DFT results

Na2CdOF2 [I4/mmm] by r2SCAN+rVV10 => theoretical band gap 1.1 eV
MgSb2S4 [Cmc21] by DFT-HSE06 => theoretical band gap 2.2 eV
AgSbTeSe [P3m1] by r2SCAN+rVV10 => theoretical band gap 0.3 eV
Li5Nb6O18 [P1] by DFT-HSE06 => theoretical band gap 2.3 eV
In2W2O7 [C2/c] by DFT-HSE06 => theoretical band gap 1.9 eV
MnAlO3(OH) [Pm] by r2SCAN+rVV10 => theoretical band gap 1.9 eV
Bi2O3 [P3_121] by DD-RSH-CAM with spin-orbit coupling => theoretical band gap 4.2 eV [experimental value: Bi2O3 (phase not stated): band gap = 2.8 eV (n-type electrode)]
NaSrP [Pnma] by DFT-r2SCAN => theoretical band gap 1.9 eV
RaAg2Au4 [I4/mmm] by DFT-r2SCAN => theoretical band gap 0.0 eV
SrZn2O3 [Immm] by DFT-HSE06 => theoretical band gap 3.0 eV
SnSe3 [P1] by r2SCAN+rVV10 => theoretical band gap 0.3 eV
Ruddlesden-Popper Ba3Zr2S7 [P4_2/mnm] by an optimally tuned hybrid with spin-orbit coupling => theoretical band gap 1.9 eV [experimental value: band gap = 1.28 eV (single crystal, 295 K, photoluminescence peak)]
MgZn2Te3 [P31] by DFT-HSE06 => theoretical band gap 2.5 eV
NiTeO4 [Pnc2] by PBE0 => theoretical band gap 3.4 eV
Cs2OsBr6 [I4/mmm] by DFT-HSE06 => theoretical band gap 1.4 eV
SrY2S4 [C2/m] by DFT-HSE06 => theoretical band gap 3.2 eV [experimental value: SrY2S4 (orthorhombic, Pnma): band gap = 3.1 eV]
TlBaF5 [Pmn2_1] by DFT-HSE06 => theoretical band gap 4.4 eV
Rb9Pt2C4I5 [C2/m] by DFT-HSE06 => theoretical band gap 1.7 eV
CuWO3 [C2/m] by DFT-r2SCAN => theoretical band gap 0.2 eV
MgPtF5 [P1] by DFT-HSE06 => theoretical band gap 2.4 eV
CdCo3S4 [P3m1] by DFT-HSE06 => theoretical band gap 2.3 eV
AuIrO4 [R-3m] by DFT-r2SCAN => theoretical band gap 0.0 eV
CaNiScO4 [P-1] by r2SCAN+U => theoretical band gap 1.4 eV
Ga3P4 [Cm] by r2SCAN+rVV10 => theoretical band gap 0.0 eV